Formula  Symmetry  System  lab value  Theory  Volume [Å^3/atom]
Li2PtPdZn4  R-3m  uniaxial strain ∥ [11-20]: -3%  -  GGA-PBEsol  13.3
ordered InSe0.75S0.25  P3m1  -  -  optB88-vdW  30.3
ordered Li4Si0.5Ge0.5O4  Amm2  uniaxial strain ∥ [010]: +0.5%  -  rigid-ion Morse (force field)  9.5
rock-salt gallium mononitride  -  -  GaN (P63mc): volume = 11.52 Å³/atom (diffraction)  LDA  9.2
Zn4ZrP2As2  P4/mmm  (001) biaxial strain, ε = +2%  -  SevenNet-l3i5 (machine-learned potential)  20.6
Ge2SiN4  I-42d  -  -  r²SCAN  10.7
KLuAg8Sb4  C2/m  6 GPa  -  PET-OMAD-S (machine-learned potential)  19.7
CsRbNaScF6  P4/nmm  -  -  rev-vdW-DF2  16.9